DFT results

* Li₅(PO₄)F₂ (Amm2): HSE06 hybrid DFT calculated bandgap 8.29 eV
* Fr₂CuCr₄O₁₄·2H₂O (P-1): HSE06 hybrid DFT calculated bandgap 3.81 eV
* Ca2LaAu (Cmcm): r2SCAN meta-GGA calculated bandgap 0.00 eV
* cesium sodium uranium chloride (Cs₃Na₂UCl₉) (P-3m1): HSE06 hybrid DFT calculated bandgap 3.20 eV
* Ti₄RhIr intermetallic (P4/mmm): r2SCAN meta-GGA calculated bandgap 0.00 eV
* MnNiPdGa (F-43m): r2SCAN meta-GGA calculated bandgap 0.00 eV
* PuBr3-type americium tribromide: HSE06 hybrid DFT calculated bandgap 1.75 eV
* ordered ZnGe₀.₅Si₀.₅N₂ (I-4): GW (G₀W₀@r2SCAN) calculated bandgap 4.28 eV
* rubidium platinum fluoride (Rb₂PtF₈) (C2/m): HSE06 hybrid DFT calculated bandgap 1.64 eV
* AcAl(PO4)2 (C2/m): r2SCAN meta-GGA calculated bandgap 5.78 eV
* cerium americium nitride (CeAm₄N₅) (R-3m): HSE06 hybrid DFT calculated bandgap 0.00 eV
* moissanite-6H (silicon carbide): HSE06 hybrid DFT calculated bandgap 2.91 eV [measured: band gap 3.0 eV (6H, UV-Vis-NIR transmission)]
* K₂LiAsBr₆ (R-3): HSE06 hybrid DFT calculated bandgap 3.30 eV
* neptunium tantalum oxide (NpTa₃O₁₀) (Fddd): r2SCAN+U calculated bandgap 2.70 eV
* C₁₀H₁₈AuClCuN₄O₄ (C222₁): HSE06 hybrid DFT calculated bandgap 3.96 eV
* LiSr2AgO4 (P4/mmm): HSE06 hybrid DFT calculated bandgap 2.21 eV
* MnMoO₄ (manganese molybdate) (I-4): r2SCAN+U+rVV10 calculated bandgap 3.45 eV
* Ba(N₃)₂ (barium azide) (P2₁/m): GW (G₀W₀@r2SCAN) calculated bandgap 6.90 eV
* ordered Rb₀.₇₅K₀.₂₅TlCl₂ (R-3m): HSE06 hybrid DFT calculated bandgap 4.54 eV
* TiSi (titanium monosilicide) (Cmcm): r2SCAN meta-GGA calculated bandgap 0.00 eV [measured: TiSi (Pnma): band gap 0 eV (metallic, no gap)]
* cesium cadmium ruthenium bromide (CsCdRuBr₆) (C2): r2SCAN+rVV10 calculated bandgap 0.59 eV
* La2Ag2O2TeSe (P4mm): HSE06 hybrid DFT calculated bandgap 2.05 eV
* NpGe₂F₈ (C2/m): HSE06 hybrid DFT calculated bandgap 2.98 eV
* RbMn₃(CO₃)₄ (R32): HSE06 hybrid DFT calculated bandgap 0.00 eV